First-principles data

FePO4 (space group C2221) was studied in r²SCAN+U, where its maximum altermagnetic spin splitting equals 0.26 eV, its average altermagnetic spin splitting equals 0.037 eV and its altermagnetic (AM) stabilisation energy ΔE = min(E_non-AM) − min(E_AM) equals 2.1 meV per magnetic atom.
Within DD-r²SCANH with spin-orbit coupling, BaSbO3 (space group Fm-3m) is found to have a calculated bandgap of 1.82 eV. In the lab, BaSbO3 (Fm-3m) shows a smallest direct gap of 2.54 eV (breathing-distorted cubic perovskite, powder, 300 K, diffuse reflectance spectroscopy).